Computed values

Formula; Symmetry; System; Theory; Remark; Result; experimental value
matlockite-type SrFCl; -; biaxially strained by -2.4% in the (001) plane; PBEsol; doubtful; hole effective mass mh* harmonically averaged over directions 1.402 m_e; -
Hf5Nb3; Pm; under an applied pressure of 10 GPa; LDA; -; N(E) within ~0.2 eV of EF 1.084 states/eV per atom; -
ordered Ge0.5Si0.5O2; Cmmm; uniaxial [100] strain of -2%; HSE06@PBE; -; computed band gap Eg 4.73 eV; -
SnWSe4; P2/m; under an applied pressure of 4 GPa; rev-vdW-DF2; -; "cell length a 5.528 angstrom; cell parameter along the b axis 3.506 angstrom; unit-cell edge length c 6.845 angstrom; ρ 7.757 g/cm^3; average nearest-neighbor distance 2.560 angstrom"; -
ordered Ta0.2Nb0.8P; P-6m2; -; PBEsol; -; average volume per atom 15.6 A^3/atom; -
CsRbSnI6; F-43m; uniaxial [111] strain of +0.75%; PBE; -; average volume per atom 48.7 A^3/atom; -
Ge3C; R3m; -; PBE; -; ΔEf 0.56 eV/atom; -
Ta2Co3Ag; R-3m; -; PBE; -; average volume per atom 13.9 A^3/atom; -
Ta2ZrC3; I4/mmm; in the Hf2ZrC3 lattice; PBEsol; -; computed band gap Eg 0.00 eV; -
PbSe; -; sheet, -1% biaxial strain in its plane; LAK; -; CBM effective mass 0.14 m_e; -
Cr2HfTiN4; P2/m; -; PBE; -; "cell length a 5.066 angstrom; cell parameter along the b axis 3.086 angstrom; unit-cell edge length c 5.326 angstrom; ρ 8.232 g/cm^3; average nearest-neighbor distance 2.112 angstrom; β (conventional cell) 110.6 °"; -
Sn3PO4F3; R3; biaxially strained by +1% in the (0001) plane; LDA; -; average volume per atom 16.2 A^3/atom; unstrained Sn3PO4F3 (R3): volume = 17.34 Å³/atom (diffraction)
Ge5HfN8; I-4; -; LDA; -; CBM effective mass 0.25 m_e; -
Al3AsSb2; P3m1; biaxially strained by -3% in the (11-20) plane; PET-MAD-S 1.6+D3(BJ) (machine-learned potential); -; lowest optical phonon frequency at Γ (imaginary shown as negative) 39.01 cm^-1; -
ordered WTe1.5S0.5; -; nanosheet; HSE06; doubtful; ionisation energy 5.39 eV; -
In2Ga3N5; C2; -1% uniaxial strain along [010]; PET-MAD-S 1.6+D3(BJ) (machine-learned potential); -; average volume per atom 12.8 A^3/atom; -